Calculations on Si (at 1.5 GPa) with GFN1-xTB (tight binding) yield a volume of 21.6 Å³/atom. In experiments on Si (Fd-3m) at ambient pressure, the volume is 20.02 Å³/atom (diffraction). Calculations on CoMnP in Pnma (-0.75% biaxial strain in the (001) plane) with MACE-MPA-0 (machine-learned potential) yield a volume of 11.1 Å³/atom. Experimentally, unstrained CoMnP (Pnma) has a volume of 11.68 Å³/atom (diffraction).